| Crystal | Symmetry | Method | Volume [Å³/atom] | lab value |
|---|---|---|---|---|
| Sb2Te5 | No. 12 | r2SCAN+D3(BJ) | 39.0 | - |
| NbPtSi | No. 62 | PET-OMat-S (machine-learned potential) | 15.4 | volume 15.00 Å³/atom (diffraction) |
| WIr2Al | No. 123 | PBEsol | 14.0 | - |
| Ba3Ru2O8 | No. 166 | r2SCAN | 16.5 | - |
| Y2SnN | No. 166 | r2SCAN | 20.8 | - |
| InAlGa2SbAs3 | No. 25 | HSE06 | 25.6 | - |
| RuCo4Si5 | P4/mmm | PBEsol | 10.8 | - |
| Au4ZnCdSi2Se8 | No. 6 | PET-OMat-S+D3(BJ) (machine-learned potential) | 24.0 | - |
| ScZr2Rh4Zn | No. 166 | PBEsol | 15.9 | - |
| NiPdAl2Pb2 | No. 115 | PET-OMat-S (machine-learned potential) | 20.3 | - |
| NbSn2TeS3Se2 | No. 8 | r2SCAN+D3(BJ) | 25.1 | - |
| SnGeIn4Te8 | No. 10 | r2SCAN+rVV10 | 30.9 | - |
| Cs2SrSnGeSe4 | No. 8 | SevenNet-0 (machine-learned potential) | 35.8 | - |
| ScRu4Sn3 | I4/mmm | PBEsol | 16.0 | - |
| Y2PbTe4 | C2/m | MACE-MPA-0 (machine-learned potential) | 37.1 | - |
| Al4Ir2CoNi | C2/m | r2SCAN | 12.6 | - |